Computed values

- L10 CoPt, (001) plane strained biaxially by -0.75%: OFR2 total magnetic moment per atom 1.11 μ_B/atom [measured: unstrained CoPt (P4/mmm): net moment 1.2 μB/atom]
- Cd2CuHgTe4 (space group Pmm2): N12 N(E) within ~0.4 eV of EF 0.474 states/eV per atom
- nickel monosilicide (NiSi) (space group Pmmn), sheared by +2.25% between the [001] and [010] axes: LDA N(E) within ~0.2 eV of EF 0.279 states/eV per atom, ⟨vF⟩ 5.880 10⁵ m/s
- In2Pb3S3Te3 (space group R3m): r2SCAN+rVV10 average volume per atom 29.0 A^3/atom
- Ni8CuAg intermetallic (space group P4/m): MACE-MPA-0 (machine-learned potential) B0 174 GPa
- Pd4Ag intermetallic (space group R-3m): LDA N(E) within ~0.2 eV of EF 1.699 states/eV per atom
- gold gallium chloride (AuGaCl4) (space group I-4): r2SCANh calculated smallest valence-to-conduction band gap at the same k-point 3.484 eV
- Zr2Ir2Al3Ga intermetallic (space group Cm), (010) plane strained biaxially by +2%: PBEsol N(E) within ~0.2 eV of EF 0.452 states/eV per atom, strain energy per atom 7.699 meV/atom, average in-plane stress (tensile positive) 3.478 GPa
- Pb2Zn2S3Se (space group R3m): PBEsol average volume per atom 21.2 A^3/atom
- BaTeF6 (space group C2): WC calculated smallest valence-to-conduction band gap at the same k-point 4.234 eV
- tantalum rhodium silicide (Ta4RhSi) (space group I422): HSE06 average volume per atom 16.5 A^3/atom
- dicobalt boride (Co2B) (space group I4/mcm): PET-OMat-S (machine-learned potential) polycrystalline shear modulus in the Voigt-Reuss-Hill approximation 114.8 GPa, VRH Young's modulus 300.1 GPa, stiffness matrix element C11 422.3 GPa, stiffness matrix element C12 187.1 GPa, stiffness matrix element C13 181.8 GPa, stiffness matrix element C33 384.2 GPa
- Ba2CdWO6 (space group Fm-3m), on the lattice of Ba2MnWO6: r2SCAN (remark: without LO-TO splitting) highest phonon wavenumber at q = 0 (without LO–TO splitting) 906 cm^-1 [measured: unstrained Ba2CdWO6 (Fm-3m): highest zone-centre phonon 845 cm⁻¹ (powder, Raman)]
- CoPtAg2Al4 intermetallic (space group P4mm): PBEsol+SOC N(E) within ~0.2 eV of EF 0.329 states/eV per atom, largest on-site spin moment 0.595 μ_B, magnitude of the largest atomic orbital magnetic moment 0.020 μ_B
- TiSHCl (space group R3m), (0001) plane strained biaxially by +0.8%: PBEsol+DMFT largest persistent d-electron local moment in the paramagnet 0.019 μ_B, largest unscreened (instantaneous) d-shell local moment 1.488 μ_B
- barium indium bismuth phosphide (Ba2InBiP) (space group P2_1/m), at 0.5 gigapascals: LDA N(E) within ~0.2 eV of EF 0.443 states/eV per atom